First-principles data

Ca2Ag7 (Cmcm), (001) surface, 14.3 Å film by PBE => calculated electronic band gap 0.00 eV
Ta2NbRu3 (P4/mmm, tetragonal) by PBEsol => lowest ω_opt(Γ) (< 0 if imaginary) 68.72 cm^-1
ferroelectric NaNO2 by PBEsol => mean atomic volume 13.3 A^3/atom; vs experimental value: volume 13.00 Å³/atom (30 K, diffraction)
C14 YOs2 by r2SCAN => lattice parameter a 5.267 Å, c-axis lattice parameter 8.931 Å, ρ_calc 14.53 g/cm³, average distance from each atom to its closest neighbor 2.768 Å, minimum atomic pair distance r_min 2.563 Å; vs experimental value: a = 5.307, c = 8.786 Å (MgZn2 type (C14))
In2AlAs2Sb (P3m1, trigonal), tin dopant on an antimony site, (0001) biaxial strain ε∥ = -1.6% (ordered-cell indexing), 1 of 4 sublattice sites by r2SCAN (remark: doubtful: it includes the strain energy of another functional's geometry) => substitution energy 0.57 eV
cubic perovskite SrNbO3 (Pm-3m, cubic) by PBEsol => mean atomic volume 12.9 A^3/atom; vs experimental value: SrNbO3 (Pnma): volume 13.07 Å³/atom (diffraction)
L10 NiCu (P4/mmm), (110) surface, 13.8 Å film by PET-OMat-S (machine-learned potential) => E_surf 2.04 J m-2
Co3NiSi4 (R3, rhombohedral), gold dopant on a nickel site, substituted fraction x = 1/4 by rev-vdW-DF2 (remark: doubtful: it includes the strain energy of another functional's geometry) => substitution energy 2.81 eV
NbWS2Se2 (P3m1, trigonal), indium dopant on a niobium site, substituted fraction x = 1/4 by LDA => electronic density of states near the Fermi level (within about 0.4 eV) 0.291 states/eV per atom
Ag2AlGaSe4 (I-4, tetragonal) by PBEsol => directionally averaged hole effective mass (harmonic mean) 0.214 mₑ, G_VRH 18.33 GPa, Young's modulus (Voigt–Reuss–Hill average) 50.02 GPa, Γ-point frequency of the computational cell's topmost phonon branch 341.6 cm^-1, formation energy referenced to the I-42d phases of AgGaSe2 and AgAlSe2 1.470 meV/atom, polycrystalline Poisson's ratio ν (Hill average) 0.364
Au2Cu5 (C2/m, monoclinic), (100) facet, 4.4 Å thick by PET-OMat-S (machine-learned potential) => E_surf 1.25 J m-2
InN (F-43m) by PET-MAD-S 1.6 (machine-learned potential) => mean atomic volume 15.6 A^3/atom; vs experimental value: InN (P63mc): volume 15.39 Å³/atom (diffraction)
TiMoAl6 (C2/m, monoclinic) by EAM (force field) (remark: doubtful: it relaxed to a cell whose proportions differ from the given one's by over 8%; without LO-TO splitting) => highest phonon wavenumber at q = 0 (without LO–TO splitting) 281 cm^-1
Zr2TiSnS5Se3, two-dimensional structure by PBEsol => alloy formation energy referenced to the corresponding Zr2Sn2S5Se3 and Zr2Ti2S5Se3 sheets 12.86 meV/atom
montroydite (HgO) (Pnma, orthorhombic), fluorine dopant on an oxygen site, substituted fraction x = 1/16 by PBE+D3(BJ) => substitution energy -0.77 eV
InMnPCl (R3m, rhombohedral), two-dimensional structure, 1L by rev-vdW-DF2 => energy of cleavage 0.39 J m-2